Simulation summary

| formula | space group | system | theory | remark | result | lab value |
|---|---|---|---|---|---|---|
| rhombohedral Bi2Te3 | R-3m | - | LDA | - | elastic modulus C33 52.7 GPa; elastic modulus C44 36.2 GPa; elastic modulus C66 29.6 GPa | C33 47.68 GPa (single crystal, 300 K), C44 27.38 GPa (single crystal, 300 K), C66 23.35 GPa (single crystal, 300 K, sound velocity) |
| MoSi2-type OsAl₂ | - | - | HSEsol | - | calculated VBM–CBM gap 0.96 eV | - |
| antifluorite Mg2Ge | Fm-3m | - | RPBE | - | lattice constant a 6.483 Å | a = 6.38 Å (antifluorite, 298 K) |
| A15 Nb₃Al | Pm3̄n | - | B3LYP | - | enthalpy of formation -0.25 eV per atom | formation enthalpy -77 kJ/mol, or -0.2 eV/atom (powder, 298 K, Knudsen effusion vapour pressure) |
| YNiGe₃ | Cmmm | - | vdW-DF3-opt2 | - | lattice constant a 4.085 Å; lattice constant b 21.547 Å; c-axis lattice parameter 4.071 Å | a = 4.054, b = 21.52, c = 4.062 Å (orthorhombic SmNiGe3-type, 300 K, Cmmm setting, powder x-ray diffraction with Si reference, on the paper's own axes) |
| AsI₃ | R3̄ | after r2SCAN+rVV10 structural relaxation | QSGW | - | calculated VBM–CBM gap 3.45 eV | band gap 2.31 eV (90 K, indirect, optical absorption) |
| Ca3Al2Si3O12 | Ia-3d | - | vdW-DF-cx | - | elastic modulus C33 309 GPa; elastic modulus C44 97.5 GPa; elastic modulus C66 97.5 GPa | C44 105 GPa (295 K, Brillouin scattering) |
| schafarzikite (FeSb₂O₄) | - | - | RPBE | - | mean atomic volume 17.1 Å^3/atom | volume 15.60 Å³/atom (diffraction) |
| Pb₃BiV₃O₁₂ | Cc | - | r²SCAN | - | lattice constant a 10.804 Å; lattice constant b 15.272 Å; c-axis lattice parameter 9.350 Å | - |
| GdSi | Pnma | - | LAK | - | lattice constant a 8.089 Å; lattice constant b 3.882 Å; c-axis lattice parameter 5.805 Å | a = 7.973, b = 3.858, c = 5.753 Å (diffraction, on the paper's own axes) |
| α-CuInSe₂ | - | - | vdW-DF2 | - | enthalpy of formation -0.46 eV per atom | formation enthalpy -200 kJ/mol |
| face-centered cubic Ni | - | - | PBEsol, Reuss's bound at 300 K, on the crystal relaxed again in that | - | bulk modulus B0 218 GPa | bulk modulus 186 GPa (isothermal) |
| NaLuS₂ | R3̄m | - | r2SCAN+D3 | - | enthalpy of formation -2.14 eV per atom | - |
| portlandite Ca(OH)₂ | - | - | revTPSS | - | mean atomic volume 11.0 Å^3/atom | volume 10.84 Å³/atom (83 K, diffraction) |
| BiVO₂(SeO₃)₂ | P2₁/c | - | revPBE | it relaxed far from the starting structure | mean atomic volume 19.9 Å^3/atom | volume 13.71 Å³/atom (293 K, diffraction) |
| Mn7SiO12 | I41/acd | - | BLYP | - | bulk modulus B0 158 GPa | - |
| Bi2O2Se | I4/mmm | - | r²SCAN | of the electrons alone, at long wavelengths | refractive index 3.31; birefringence 0.414 | - |
| Cr₂₃C₆ | Fm3̄m | - | GGA-PBE | - | enthalpy of formation -0.08 eV per atom | formation enthalpy -87.2 kcal/mol (298 K) |
| alpha-Co | P6₃/mmc | - | vdW-DF3-opt2 | - | elastic modulus C33 440 GPa; elastic modulus C44 104 GPa; elastic modulus C66 105 GPa | C33 358.1 GPa (hcp), C44 78.3 GPa (hcp, single crystal), C66 71 GPa (single crystal, ultrasound) |
| rock-salt EuTe | - | - | HSE | - | enthalpy of formation -1.93 eV per atom | formation enthalpy -2.021 eV/atom (rock-salt, 298 K) |
| rock-salt HfC | - | - | vdW-DF2 | - | lattice constant a 4.732 Å | a = 4.64 Å |
| Sr(N₃)₂ | Fddd | - | r2SCAN0 | of the electrons alone, at long wavelengths | refractive index 1.65; birefringence 0.341 | - |
| rock-salt CrN | - | - | BEEF-vdW, with its ensemble's spread | - | enthalpy of formation -0.46 eV per atom | formation enthalpy -123.01 kJ/mol, or -0.63746 eV/atom (298 K) |
| defect chalcopyrite ZnGa2S4 | I-4 | - | PBE+D3 | - | mean atomic volume 20.5 Å^3/atom | - |
| Na₂O | Fm3̄m | - | RPBE | - | enthalpy of formation -1.09 eV per atom | formation enthalpy -414.22 kJ/mol (298.15 K) |
| CaGeO₃ perovskite | Pnma | - | r²SCAN | - | mean atomic volume 10.4 Å^3/atom | volume 10.32 Å³/atom (diffraction) |
| scheelite-type CaMoO₄ | I4₁/a | - | HSE06+D3 | - | enthalpy of formation -2.56 eV per atom | formation enthalpy -1545 kJ/mol (298.15 K, solution calorimetry and solubility) |
| BIBO (BiB₃O₆) | - | - | HSEsol | of the electrons alone, at long wavelengths | refractive index 1.78; birefringence 0.159 | refractive index 1.919 (single crystal, greatest principal value) |
| AlSb | F-43m | - | GGA-PBE | - | electronic part of the relative permittivity (εel) 12.0 | electronic permittivity 10.2 (optical dielectric constant) |
| hexagonal YAlO₃ | P6₃/mmc | - | r2SCAN+D3 | - | enthalpy of formation -3.57 eV per atom | YAlO3 (perovskite, Pnma): formation enthalpy -1813.4 kJ/mol, or -3.7589 eV/atom (298 K) |
| RbBa2P5O15 | Pc | on the r2SCAN structure | LC-ωPBE | - | calculated VBM–CBM gap 12.82 eV | - |
| NaAl₁₁O₁₇ | P6₃/mmc | - | RPBE | - | elastic modulus C33 242 GPa; elastic modulus C44 39.5 GPa; elastic modulus C66 89.1 GPa | C33 245 GPa (beta alumina, single crystal, inelastic neutron scattering), C44 50 GPa (beta alumina, single crystal, inelastic neutron scattering), C66 108 GPa (beta alumina, single crystal, optical interferometry) |